DFT results

ReMoS2Te2 in Imm2, (110) surface plane, thickness t = 10.1 Å / r2SCAN / CBM depth below vacuum 4.6 eV
wurtzite GaP, (10-10) surface plane, thickness t = 10.1 Å / PBE+D3(BJ) / E_vac − E_VBM 5.3 eV; vs experimental value: GaP (F-43m): ionisation energy = 6.01 eV
SnO2 in P3221, (0001) surface, 12.8 Å film / PBE / E_vac − E_VBM 7.4 eV; vs experimental value: SnO2 (P42/mnm): ionisation energy = 8.6 eV
Zn3Cd2S4Te in R3m / Stillinger-Weber (force field) / lowest optical phonon frequency at Γ (imaginary shown as negative) 41.63 cm^-1
BiSbGa2Te6 in Pm / SevenNet-0+D3(BJ) (machine-learned potential) / average volume per atom 31 Å^3/atom
GeSb2Se4 in R3m, sheet, 1 layer / LDA (remark: doubtful) / E_vac − E_VBM 5.8 eV
beta-cristobalite SiO2 in I-42d / PBE / theoretical largest eigenvalue gap in the neighborhood of the Fermi level 5.710 eV / theoretical ε(lowest unoccupied) − ε(highest occupied) 5.710 eV; vs experimental value: SiO2 (hexagonal, P3121): band gap = 8.9 eV (direct)
CdZn3Se2Te2 in Cmm2 / PBEsol / CBM effective mass 0.06 mₑ
SnPbSe2Te in R3m, neutral lead-on-tin antisite (Pb_Sn), 35 atoms per supercell / rVV10 / DOS near E_F (about ±0.4 eV) 0.519 states/eV per atom
InGa4As5 in Cm, C substituting for As (site 2 of 5), 1 in 15 / optB88-vdW (remark: doubtful: it includes the strain energy of another functional's geometry) / ΔE_sub 2.2 eV
Si3GeO8 in C2 / HSE06 / theoretical band-gap energy 6.7 eV
ZnMg2 in C2/c, (001) surface plane, thickness t = 12.5 Å / PBE / WF 3.8 eV
NiCoFe in P2/m / PBE / lattice parameter along the a axis 4.115 angstrom / unit-cell parameter b 2.709 angstrom / lattice constant c 6.155 angstrom / D_calc 8.522 g cm⁻³ / mean distance to the closest neighbouring atom 2.436 angstrom / ∠(a, c) of the conventional cell 99.86 degrees
PbBe2LiGe in P4/nmm, (100) surface plane, thickness t = 5.9 Å / PBE / mean distance to the closest neighbouring atom 2.417 angstrom / slab thickness d between the centres of the outermost atoms 4.395 angstrom / shortest nearest-neighbor distance 2.249 angstrom
AlGaN2 in Cm, neutral nitrogen monovacancy (V_N) (site 1 of 4), in-plane biaxial strain of -3.6%, (100) orientation (parent hexagonal {0001}), 32-atom simulation cell, elemental phases as reference / r2SCAN+D4 (remark: doubtful: it includes the strain energy of another functional's geometry) / defect formation enthalpy ΔH_f 5.2 eV
CuCo in P-6m2, (11-20) surface plane, thickness t = 6.1 Å / SevenNet-0 (machine-learned potential) / γ_surf 1.9 J/m2
GaAlSb2 in R3m, (11-20) surface, 4.3 Å film / PBEsol / γ_surf 0.5 J/m2
AlN, (10-10) surface plane, thickness t = 13.6 Å / r2SCAN+D3(BJ) / theoretical band-gap energy 3.2 eV; vs experimental value: bulk AlN (P63mc): band gap = 6.02 eV
AgScGe in P-62m, (10-10) surface plane, thickness t = 15.7 Å / PBE (remark: doubtful: it includes the strain energy of another functional's geometry) / γ_surf 1.4 J/m2
TaK3O8 in I-42m / HSE06@PBE / theoretical band-gap energy 5.6 eV
Ti2VCN2 in P3m1, (11-20) surface, 5.9 Å film / PBEsol / DOS near E_F (about ±0.2 eV) 0.547 states/eV per atom
AlIn2Ga3N6 in C2/m / r2SCAN+D3(BJ) (remark: doubtful: the cell is unstable against strain in DFT) / B_0 226 GPa
B31 NiSi, (001) surface plane, thickness t = 11.0 Å / RPBE (remark: doubtful: it includes the strain energy of another functional's geometry) / γ_surf 1.7 J/m2
Hf2ReZn in Fm-3m, (110) surface, 4.6 Å film / PBEsol / γ_surf 2.1 J/m2
Hf3SrBa2O9 in Cmmm, fluorine replacing oxygen (F_O) (site 4 of 4), 1/18 substitution / PBE / ΔE_sub 1.2 eV
wurtzite InN in P63mc, neutral In interstitial, 36-atom cell / r2SCAN+D3(BJ) / theoretical largest eigenvalue gap in the neighborhood of the Fermi level 0.548 eV / theoretical ε(lowest unoccupied) − ε(highest occupied) 0.000 eV; vs experimental value: undoped InN (P63mc): band gap = 0.7 eV (photoluminescence)
W2TeSe3 in P3m1 / optB86b-vdW / average volume per atom 22 Å^3/atom
Zn5S4Te in I-4m2, (100) surface plane, thickness t = 4.0 Å / PBE / γ_surf 0.3 J/m2
NbFeO4 in F222 / PBE / largest local spin magnetic moment μ_spin 3.557 μ_B
Al3As2Sb in P3m1, neutral aluminum monovacancy (V_Al) (next to 4 As), 24 atoms per supercell, pure elements as reference / PBEsol (remark: doubtful) / defect formation enthalpy ΔH_f 3.4 eV
Ni3Pd3GeSi2 in P3, bismuth replacing silicon (Bi_Si) (next to 3 Ni and 6 Pd), 1/6 substitution / AM05 (remark: doubtful: it includes the strain energy of another functional's geometry) / ΔE_sub 3.0 eV
ZrPbBr6 in P312, 2D sheet, 1L / LDA / cleavage energy E_cl 0.1 J/m2